First-principles data

## Pb₂MnO₂(AsO₄) [P2₁/m, no. 11]
r2SCAN+rVV10 results
formation energy: -1.61 eV/atom

## NaMn(SO₄)F [C2/c, no. 15]
r2SCAN meta-GGA results
formation energy: -2.06 eV/atom

## Mg3PdP2 [I-42d]
r2SCAN meta-GGA results
formation energy: -0.68 eV/atom

## BaPdSe₂S₄ [P4₂/m, no. 84]
r2SCAN+rVV10 results
formation energy: -0.74 eV/atom

## NdRu₂B₂ [Fddd, no. 70]
GGA-PBE results
formation energy: -0.50 eV/atom

## La₂MnGaO₆ [I4/mmm, no. 139]
r2SCAN meta-GGA results
formation energy: -2.91 eV/atom

## cesium sodium gadolinium chloride (Cs₂NaGdCl₆) [Fm3̄m, no. 225]
GGA-PBE results
formation energy: -2.18 eV/atom
measured: formation enthalpy -2380 kJ/mol (ideal cryolite (elpasolite), cubic, single crystal, 298 K, solution calorimetry with thermochemical cycle)

## SrHgBi [P6₃mc, no. 186]
r2SCAN meta-GGA results
formation energy: -0.64 eV/atom

## Yb3InF [Pm-3m]
r2SCAN meta-GGA results
formation energy: -1.37 eV/atom

## Tl₃FeCl₅ [I4/mcm, no. 140]
r2SCAN meta-GGA results
formation energy: -1.16 eV/atom

## Cu₂MnO₄ [Imma, no. 74]
r2SCAN+U results
formation energy: -1.25 eV/atom

## ZnSi(OH)₆ [Pc, no. 7]
r2SCAN+rVV10 results
formation energy: -1.57 eV/atom

## dysprosium(III) sulfide (Dy₂S₃) [R3̄, no. 148]
r2SCAN meta-GGA results
formation energy: -2.39 eV/atom

## potassium metavanadate (KVO₃) [Pma2, no. 28]
r2SCAN+rVV10 results
formation energy: -2.53 eV/atom
measured: KVO3 (orthorhombic, Pbcm): formation enthalpy -1170 kJ/mol, or -2.425 eV/atom

## CsZnAs [P4/nmm, no. 129]
r2SCAN+rVV10 results
formation energy: -0.55 eV/atom

## Mg₂VO₃ [Imm2, no. 44]
r2SCAN meta-GGA results
formation energy: -2.71 eV/atom

## ScNi₃Zn₂ [P6/mmm, no. 191]
GGA-PBE results
formation energy: -0.34 eV/atom

## TiVSb [P63/mmc]
GGA-PBE results
formation energy: -0.11 eV/atom

## KClF₂ [P4/mmm, no. 123]
r2SCAN meta-GGA results
formation energy: -1.77 eV/atom

## Na₃Co₅O₁₀ [Cm, no. 8]
r2SCAN+U results
formation energy: -1.35 eV/atom

## RbRuOF4 [P21/m]
r2SCAN+rVV10 results
formation energy: -2.25 eV/atom

## Ti2Cu5In [R-3m]
r2SCAN meta-GGA results
formation energy: -0.11 eV/atom

## TlHgOF₃ [P4/nmm, no. 129]
GGA-PBE results
formation energy: -1.24 eV/atom

## Rb₂ReF₆ [Fm3̄m, no. 225]
r2SCAN+rVV10 results
formation energy: -2.78 eV/atom